Calculated properties

Crystal & Space group & System & Theory & Remark & Result & experiment \\
\hline
ordered InP$_{0.5}$Sb$_{0.5}$ & P$\bar{4}$m2 & - & PBE+D3(BJ) & - & wavenumber of the lowest-lying optical phonon at the Brillouin zone centre (negative if imaginary) 45.03 cm^-1 & - \\
LaB$_{2}$ & P6/mmm & (11$\bar{2}$0)-plane biaxial strain: -1.5% & PET-MAD-S 1.6 (machine-learned potential) & - & average volume per atom 13.4 Å³ per atom & - \\
SnSi$_{6}$C$_{7}$ & R3m & (0001)-plane biaxial strain: +2% & PBEsol & - & average volume per atom 11.5 Å³ per atom & - \\
lead(II) oxide & Cmce & - & r2SCAN+rVV10 & doubtful & average volume per atom 18.1 Å³ per atom & PbO (P4/nmm): volume 19.63 Å³/atom (78 K, diffraction) \\
WRe & Cmmm & (100)-plane biaxial strain: -1% & PBE & - & average volume per atom 15.4 Å³ per atom & - \\
Li2MgMn3O8 & R-3m & +2.4% uniaxial strain along [0001] & PET-OMat-S (machine-learned potential) & - & E(ε) − E(0) 2.730 meV/atom; σ (uniaxial, tension positive) 3.483 GPa & - \\
Sb2CO5 & Imm2 & - & PBE+D3(BJ) & - & calculated E$_{g}$ (direct) 1.256 eV & - \\
BiAsSe4 & Cm & - & PET-OMat-S (machine-learned potential) & - & wavenumber of the lowest-lying optical phonon at the Brillouin zone centre (negative if imaginary) 31.49 cm^-1 & - \\
LiAgN$_{2}$O$_{4}$ & Cm & - & PBE & - & calculated band gap 1.60 eV & - \\
ordered Ge$_{1.5}$Si$_{1.5}$N$_{4}$ & R$\bar{3}$m & - & PET-OMat-S+D3(BJ) (machine-learned potential) & without LO-TO splitting & highest-frequency Γ mode without LO–TO splitting 898 cm^-1 & - \\
cadmium sulfide & P$\bar{6}$m2 & - & PBE & doubtful: it includes the strain energy of another functional's geometry & ΔE relative to the ZB phase 338.8 meV/atom & - \\
hexagonal-diamond germanium & - & +2% [11$\bar{2}$0] uniaxial strain & PET-OMAD-S (machine-learned potential) & without LO-TO splitting & highest-frequency Γ mode without LO–TO splitting 280 cm^-1 & unstrained Ge (4-layer polytype, P63/mmc): highest zone-centre phonon 299 cm⁻¹ (powder, Raman) \\
silicon & Ia$\bar{3}$ & - & r²SCAN & - & cell parameter a 6.643 Å; mass density 2.545 g cm⁻³; average nearest-neighbor distance 2.317 Å & a = 6.636 Å (bc8), density 2.559 g/cm³ (Si-III (gamma), cubic, metastable, after pressure release) \\
ordered Ta$_{0.25}$Nb$_{0.75}$WMo & Cm & uniaxial ε_[100] = +3%, ε$_{⊥}$ = 0 & r²SCAN & - & calculated band gap 0.00 eV & - \\
ordered Hf$_{0.5}$Zr$_{0.5}$SSe & - & two-dimensional structure, biaxial in-plane strain ε = -1% & PBE & - & ionization potential 5.94 eV & - \\
In2GaSb3 & P3m1 & +1.5% biaxial strain in the (10-10) plane & WC & - & N(E) within ~0.2 eV of E$_{F}$ 0.036 states/eV per atom & - \\